{"formula": "Bi2 La3 Li3 Sb2", "sg": "No. 82", "xc": "HSE06", "remark": "doubtful: it includes the strain energy of another functional's geometry", "energy of mixing from La3Li3Bi4 and La3Li3Sb4 in the I-43d structure [meV/atom]": 2.742}
{"formula": "CuAlCl4 (cuprous aluminum tetrachloride)", "sg": "No. 82", "xc": "DD-r2SCANH", "calculated widest gap near the Fermi level [eV]": 6.956, "calculated gap between filled and empty levels [eV]": 6.956, "lab value": "CuAlCl4 (P-42c): optical gap 4.39 eV (powder, diffuse reflectance)"}
{"formula": "La5CSe4", "sg": "I4", "case": "neutral H interstitial, 40-atom cell, from the pure elements", "xc": "r²SCAN", "formation energy [eV]": -0.35}
{"formula": "U1 V2", "sg": "No. 227", "xc": "GGA-PBEsol", "remark": "doubtful: the average over energy may be far from the value at the Fermi level itself, and can even change the other way", "density of states within about 0.4 eV of the Fermi level [states/eV per atom]": 1.745}
{"formula": "Bi1 Hf1 Zr1 (110) surface", "sg": "No. 107", "case": "7.9 Å film", "xc": "HISS", "density of states within about 0.2 eV of the Fermi level [states/eV per atom]": 0.782}
{"formula": "A15 Ta3Sn", "case": "substitutional bismuth on the tin site, 12.5% Bi", "xc": "r²SCAN", "lattice constant a [Å]": 5.300, "mean distance from the doped site to its 12 nearest neighbours [Å]": 2.995, "change in volume per atom [%]": 0.307}
{"formula": "AgInSe2 (silver indium selenide)", "case": "(11-20)-oriented film, about 9 Å thick (on the ordered crystal's own axes)", "xc": "HISS", "calculated smallest direct gap [eV]": 1.796}
{"formula": "Se3 Si1 Tl2", "sg": "No. 2", "case": "neutral selenium antisite on the thallium site (8-fold site), 36-atom cell, from the pure elements", "xc": "LDA", "remark": "doubtful: it includes the strain energy of another functional's geometry", "formation energy [eV]": 1.75}